When the Pt-Al compound Pt<sub>2</sub>Al<sub>3</sub> (space group P-3m1) is calculated with GGA-PBEsol, the energy of formation is -0.97 eV/atom. When it is measured, the formation enthalpy is -475 kJ/mol (quoted from the de Boer and Pretorius compilations). When a neutral In vacancy (V<sub>In</sub>) (site 3 of 6) in In<sub>6</sub>Ga<sub>2</sub>N<sub>5</sub>As<sub>3</sub> (space group P3m1) (48 atoms/cell) is calculated with r²SCAN, the density of states within about 0.4 eV of the Fermi level is 0.225 states/eV per atom. When a neutral Mn vacancy (Vac<sub>Mn</sub>) (next to 2 Al, 6 Mn and 6 V) in V-Mn-Al compound V<sub>5</sub>Mn<sub>6</sub>Al (space group Immm) (24 atoms/cell) is calculated with GGA-PBEsol, the density of states within about 0.4 eV of the Fermi level is 0.746 states/eV per atom, the spin polarisation near the Fermi level is -22.71 %, the net spin moment of the cell is 3.525 μB and the largest spin moment on one atom is 0.814 μB. When the Li-Cd-Ti compound Li<sub>2</sub>Cd<sub>2</sub>Ti (space group P4/m) is calculated with DFT-LDA, the net moment is 0.22 μB/atom. We ran GGA-PBEsol on Sb on the Se site (Sb<sub>Se</sub>) in Al<sub>4</sub>C<sub>2</sub>SSe (space group I-4) (site fraction 1/8) and found that its net spin moment of the cell is 1 μB and its largest spin moment on one atom is 0.215 μB. When a neutral Y vacancy (V<sub>Y</sub>) (13-fold site) in Y<sub>8</sub>CTe<sub>4</sub>Se<sub>3</sub> (space group R-3m) (32 atoms/cell) is calculated with HSE, the density of states within about 0.4 eV of the Fermi level is 0.273 states/eV per atom. When ordered In<sub>0.25</sub>Ga<sub>0.75</sub> (space group I4/mmm) is calculated with DFT-LDA (remark: doubtful: it includes the strain energy of another functional's geometry), the energy of formation is 0.05 eV/atom. We ran GGA-PBEsol on the Ti-Mn-Fe-Ru compound Ti<sub>10</sub>Mn<sub>8</sub>FeRu (space group I4/mmm) and found that its energy of mixing from Ti5Mn4Fe and Ti5Mn4Ru in the P4/mmm structure is 1.606 meV/atom, its Poisson's ratio (Hill average) is 0.306, its longitudinal speed of sound in a polycrystal is 6.080 km/s, its transverse speed of sound in a polycrystal is 3.214 km/s and its elastic Debye temperature is 456.2 K. We ran TM on a neutral Ta vacancy (V<sub>Ta</sub>) (site 2 of 2) in ordered Ta<sub>0.5</sub>Nb<sub>0.5</sub>C (space group P-1) (32-atom host supercell, chemical potentials taken from the elemental phases) (remark: doubtful: it includes the strain energy of another functional's geometry) and found that its defect formation energy is 5.10 eV. We ran r²SCAN on the Mg-Pt-Pd compound Mg<sub>2</sub>PtPd (space group Cmmm) and found that its lattice constant a is 6.045 Å, its lattice constant b is 6.832 Å and its lattice constant c is 3.008 Å. When B on the Si site (B<sub>Si</sub>) in Cu<sub>2</sub>ZnSiSe<sub>2</sub>Te<sub>2</sub> (space group C2) (site fraction 1/4) is calculated with HSE (remark: doubtful: the k-mesh, or the interpolation on it, may be too coarse), the calculated widest gap near the Fermi level is 1.339 eV. When Ga substituting for Ge in NaGeSbO5 (space group C2/c) (1 in 6) is calculated with HSE (remark: doubtful: it includes the strain energy of another functional's geometry), the substitution energy is 2.53 eV. When the (101) surface plane of La-Ga compound LaGa<sub>6</sub> (space group P4/nbm) (9.4 Å thick film) is calculated with HSE, the density of states within about 0.2 eV of the Fermi level is 0.279 states/eV per atom. When Bi on the Te site (Bi<sub>Te</sub>) (site 1 of 2) in Y<sub>4</sub>SiGeTe<sub>2</sub> (space group P2/m) (site fraction 1/8) is calculated with DFT-LDA (remark: doubtful: it includes the strain energy of another functional's geometry), the substitution energy is 1.56 eV. We ran AM05 on the CsO<sub>3</sub>Cl(11-20) surface (space group R3m) (12.7 Å thick film) and found that its surface energy is 0.14 J/m2. We ran PET-MAD-S 1.6 (machine-learned potential) on the (100) surface plane of Li<sub>2</sub>Ta<sub>3</sub>N<sub>5</sub> (lithium tantalum nitride) (space group C2/m) (9.7 Å thick film) and found that its surface energy is 1.71 J/m2.